First-principles data

Q: What does DFT (PBEsol) give for tetragonal B2NAs (P-4m2) (at 6 GPa) (remark: without LO-TO splitting)?
A: The highest phonon wavenumber at q = 0 (without LO–TO splitting) is 856 cm-1.

Task: estimate the PET-OMAD-S (machine-learned potential) result for Si2P2O (Cmc21) (remark: without LO-TO splitting).
Answer: highest phonon wavenumber at q = 0 (without LO–TO splitting) 880 cm-1

Task: estimate the DFT (PBEsol) result for cubic TaWMo2 (Fm-3m) (remark: without LO-TO splitting).
Answer: highest phonon wavenumber at q = 0 (without LO–TO splitting) 236 cm-1

Task: estimate the DFT (PBEsol) result for CaF2 (Fm-3m) (at 2 GPa) (remark: without LO-TO splitting).
Answer: highest phonon wavenumber at q = 0 (without LO–TO splitting) 331 cm-1
In the lab, CaF2 (fluorite, Fm-3m) at ambient pressure shows a highest zone-centre phonon of 320 cm⁻¹ (Raman spectroscopy).

Task: estimate the DFT (PBEsol) result for cubic NbRu2Al (Fm-3m) (at 3 GPa) (remark: without LO-TO splitting).
Answer: highest phonon wavenumber at q = 0 (without LO–TO splitting) 315 cm-1

Task: estimate the EAM (force field) result for CoCuAl3 (P3m1) (remark: without LO-TO splitting).
Answer: highest phonon wavenumber at q = 0 (without LO–TO splitting) 320 cm-1

Task: estimate the DFT (PBEsol) result for rock-salt YSb (Fm-3m) (remark: without LO-TO splitting).
Answer: highest phonon wavenumber at q = 0 (without LO–TO splitting) 169 cm-1

Q: What does DFT (PBEsol) give for rock-salt PbTe (Fm-3m) (remark: without LO-TO splitting)?
A: The highest phonon wavenumber at q = 0 (without LO–TO splitting) is 45 cm-1.
Experiment gives PbTe (Fm-3m) a highest zone-centre phonon of 25.81 cm⁻¹ (rocksalt, single crystal, 100 K, inelastic neutron scattering).

Q: What does r2SCAN meta-GGA give for trigonal HfWC (P3m1) (remark: without LO-TO splitting)?
A: The highest phonon wavenumber at q = 0 (without LO–TO splitting) is 644 cm-1.

Task: estimate the DFT (PBE) result for hcp Mg (P63/mmc) (+4.5% biaxial strain in the (10-10) plane) (remark: without LO-TO splitting).
Answer: highest phonon wavenumber at q = 0 (without LO–TO splitting) 213 cm-1
As measured, unstrained Mg (hcp, P63/mmc) has a highest zone-centre phonon of 7.23 THz (290 K, Γ3+ mode, from force-constant fit to measured phonon data).

Q: What does DFT-LDA give for rock-salt CaSe (remark: without LO-TO splitting)?
A: The highest phonon wavenumber at q = 0 (without LO–TO splitting) is 192 cm-1.
Experiment gives it a highest zone-centre phonon of 168 cm⁻¹ (single crystal, infrared reflection).

Q: What does DFT (PBEsol) give for tetragonal TiGe3 (I4/mmm) (on the lattice of TiGa3) (remark: without LO-TO splitting)?
A: The highest phonon wavenumber at q = 0 (without LO–TO splitting) is 240 cm-1.

Q: What does DFT (PBEsol) give for L21 HfCu2Al (remark: without LO-TO splitting)?
A: The highest phonon wavenumber at q = 0 (without LO–TO splitting) is 263 cm-1.

Task: estimate the DFT (PBEsol) result for B2 BePd (Pm-3m) (remark: without LO-TO splitting).
Answer: highest phonon wavenumber at q = 0 (without LO–TO splitting) 383 cm-1

Task: estimate the rev-vdW-DF2 result for hexagonal NbB2 (+1% uniaxial strain along [0001], other dimensions held) (remark: without LO-TO splitting).
Answer: highest phonon wavenumber at q = 0 (without LO–TO splitting) 810 cm-1

Task: estimate the r2SCAN meta-GGA result for CsCl-type MgAu (remark: without LO-TO splitting).
Answer: highest phonon wavenumber at q = 0 (without LO–TO splitting) 199 cm-1

Task: estimate the DFT (PBEsol) result for B1 SrS (remark: without LO-TO splitting).
Answer: highest phonon wavenumber at q = 0 (without LO–TO splitting) 185 cm-1
Measurements on it find a zone-centre TO phonon of 185 cm⁻¹.

Task: estimate the DFT (PBE) result for γ-MoC (P-6m2) (remark: without LO-TO splitting).
Answer: highest phonon wavenumber at q = 0 (without LO–TO splitting) 592 cm-1

Task: estimate the PET-OMat-S+D3(BJ) (machine-learned potential) result for zinc-blende AlN (remark: without LO-TO splitting).
Answer: highest phonon wavenumber at q = 0 (without LO–TO splitting) 655 cm-1
When AlN (F-43m) is measured, the highest zone-centre phonon is 646 cm⁻¹ (film, infrared spectroscopic ellipsometry).

Task: estimate the DFT (PBEsol) result for Ga2AlPAs2 (I-4m2) (remark: without LO-TO splitting).
Answer: highest phonon wavenumber at q = 0 (without LO–TO splitting) 387 cm-1

Q: What does DFT-LDA give for CsSnAs (P63mc) (remark: without LO-TO splitting)?
A: The highest phonon wavenumber at q = 0 (without LO–TO splitting) is 213 cm-1.

Task: estimate the r2SCAN meta-GGA result for tetragonal ZrTi2TaN4 (P4mm) (remark: without LO-TO splitting).
Answer: highest phonon wavenumber at q = 0 (without LO–TO splitting) 616 cm-1

Task: estimate the PBE+rVV10L result for hexagonal close-packed Os (remark: without LO-TO splitting).
Answer: highest phonon wavenumber at q = 0 (without LO–TO splitting) 216 cm-1

Q: What does DFT (PBEsol) give for trigonal CaZn2As2 (P-3m1) (remark: without LO-TO splitting)?
A: The highest phonon wavenumber at q = 0 (without LO–TO splitting) is 214 cm-1.

Task: estimate the DFT (PBEsol) result for TaMoW2 (P4/mmm) (remark: without LO-TO splitting).
Answer: highest phonon wavenumber at q = 0 (without LO–TO splitting) 235 cm-1

Task: estimate the DFT-LDA result for cubic Li2AgGe (F-43m) (remark: without LO-TO splitting).
Answer: highest phonon wavenumber at q = 0 (without LO–TO splitting) 386 cm-1

Q: What does DFT (PBEsol) give for trigonal BaGaSiH (P3m1) (remark: without LO-TO splitting)?
A: The highest phonon wavenumber at q = 0 (without LO–TO splitting) is 1136 cm-1.

Task: estimate the PET-MAD-S 1.6 (machine-learned potential) result for LiPbF3 (Pm-3m) (remark: without LO-TO splitting).
Answer: highest phonon wavenumber at q = 0 (without LO–TO splitting) 463 cm-1

Task: estimate the DFT (PBEsol) result for cubic CoTi2 (Fm-3m) (remark: without LO-TO splitting).
Answer: highest phonon wavenumber at q = 0 (without LO–TO splitting) 275 cm-1

Task: estimate the PET-OMAD-S (machine-learned potential) result for CdSO4 (I-4) (remark: without LO-TO splitting).
Answer: highest phonon wavenumber at q = 0 (without LO–TO splitting) 1068 cm-1

Q: What does PET-OMAD-S (machine-learned potential) give for orthorhombic Ga3PSb2 (Imm2) (remark: without LO-TO splitting)?
A: The highest phonon wavenumber at q = 0 (without LO–TO splitting) is 340 cm-1.

Task: estimate the DFT (PBEsol) result for C15 LaRu2 (Fd-3m) (remark: without LO-TO splitting).
Answer: highest phonon wavenumber at q = 0 (without LO–TO splitting) 239 cm-1